Calculated properties

Calculations on BaY2F8 (BYF) (C2/m, no. 12) with r2SCAN meta-GGA yield a ΔHf of -4.43 eV/atom. With r2SCAN meta-GGA, we obtain for CoGe2Ir (P21/m, no. 11) a maximum atomic magnetic moment μ_max of 1.14 Bohr magnetons, a magnetization of 0.00 T, an unsigned degree of spin polarisation at EF of 0.0 % and an energy advantage of parallel spin alignment over the best alternative arrangement of -80 meV per magnetic atom. Calculations on Ba2RuO3(BO3) (R-3m) with r2SCAN meta-GGA yield a volume of 13.5 Å^3/atom. With HSE06 hybrid DFT, we obtain for BaU2O7 (barium diuranate) (I4/mmm, no. 139) a computed smallest direct band-gap energy Eg,dir of 3.27 eV. Calculations on FeO6Sr2Tc (C2/m, no. 12) with r2SCAN meta-GGA yield a maximum atomic magnetic moment μ_max of 3.81 Bohr magnetons, a magnetization of 0.29 T, an unsigned degree of spin polarisation at EF of 100 % and an energy advantage of parallel spin alignment over the best alternative arrangement of -196 meV per magnetic atom. Calculations on Ra2GdWO6 (P63/mmc) with HSE06 hybrid DFT yield a volume of 16.3 Å^3/atom. Calculations on C14 Laves phase LuOs2 (spin polarization neglected) with r2SCAN meta-GGA yield a ΔHf of -0.41 eV/atom. With r2SCAN+U, we obtain for UO3 (uranium trioxide) (Pm-3n, no. 223) a volume of 10.0 Å^3/atom. Experiment gives UO3 (Pm-3m) a volume of 18.06 Å³/atom (diffraction). With r2SCAN+D4, we obtain for Ge2H2O3 (R-3, no. 148) a net magnetization of 0.00 Bohr magnetons per atom. Calculations on BaLi2O6Si2 (P21, no. 4) with r2SCAN meta-GGA yield a ΔHf of -2.93 eV/atom. Calculations on HfIr6Os2Sc (Amm2, no. 38) with r2SCAN meta-GGA yield a volume of 15.1 Å^3/atom. With r2SCAN meta-GGA, we obtain for antiperovskite Cr3GaN (spin polarization neglected) a mass per unit volume of 7.29 g/cc, a cohesive energy per atom of 3.73 eV/atom and a DOS at the Fermi level of 0.991 per eV per atom.